| Crystal | Space group | Theory | V/N [A^3/atom] | measured |
|---|---|---|---|---|
| InS | #140 | r²SCAN+rVV10 | 24.9 | InS (Pnnm): volume 23.29 Å³/atom (diffraction) |
| Sr₈O | #225 | DFT-r2SCAN | 47.0 | - |
| Li₃Ga₂N₃ | #186 | DFT-HSE06 | 9.6 | - |
| AuGaS₂ | #72 | r²SCAN+rVV10 | 21.5 | - |
| Ge₃Se₅ | #164 | DFT-PBEsol | 22.0 | - |
| CsPt₂CuSi | #107 | DFT-r2SCAN | 24.4 | - |
| Mn2FeGaAl2 | Amm2 | DFT-r2SCAN | 13.6 | - |
| BaMg₂Bi₂ | #156 | r²SCAN+rVV10 | 36.5 | BaMg2Bi2 (P-3m1): volume 33.63 Å³/atom (diffraction) |